Computed values

1. Mn₄SnSb₃ (P-6m2, No. 187): r²SCAN shear modulus 34 GPa, Young's modulus 85 GPa
2. CuInSeS (I2₁2₁2₁, No. 24): HSE theoretical least direct gap 1.06 eV, density 5.19 g/cm³, energy above competing phases 6 meV/atom [experimental value: CuInSeS (alloy, I-42d): band gap = 1.2 eV]